| Formula | Space group | Case | measured | Functional | Computed E_g [eV] |
|---|---|---|---|---|---|
| monoclinic RuCoNi2Si8 | P2/m | (001) in-plane biaxial strain of -4.5% | - | PBEsol | 0.0 |
| orthorhombic CdSrCuO3 | Imm2 | - | - | PBE+rVV10L | 0.0 |
| cubic CaF2 | Fm-3m | (001) in-plane biaxial strain of +1% | unstrained CaF2 (Fm-3m): optical gap 11.11 eV (single crystal, synchrotron normal-incidence reflectance) | GW (G0W0 from PBE) | 10.2 |
| tetragonal BaTiO3 | P4mm | (100) in-plane biaxial strain of -3% | unstrained BaTiO3 (P4mm): band gap 3.2 eV | PBE | 1.9 |
| orthorhombic ordered Sc0.5Ga0.5N | Pmmn | - | - | GW (G0W0 from PBE) | 2.6 |
| monoclinic LaScHf2O7 | C2 | - | - | RPBE | 4.4 |
| cubic AgCuNiAl | F-43m | - | - | PBE | 0.0 |
| hexagonal BN | P-6m2 | +0.5% uniaxial strain parallel to [11-20] | unstrained BN (P-6m2): optical gap 6.04 eV (deep-UV cryogenic micro-photoluminescence of the exciton) | GW (G0W0 from PBE) | 5.8 |
| monoclinic In3Cu5O4 | Cm | P = 1.5 GPa | - | SCAN | 0.0 |
| trigonal ZrSnS4 | P3m1 | shear strain of +4.5% between the [1-100] and [0001] directions | - | HSE06@PBE | 1.8 |
| 3C-AlN | - | (110) in-plane biaxial strain of +0.8% | unstrained AlN (zincblende, F-43m): band gap 5.4 eV (298 K) | PBEsol | 3.1 |
| hexagonal ordered InSe0.5S0.5 | P6_3mc | P = 4 GPa | - | PBEsol+D3 | 0.8 |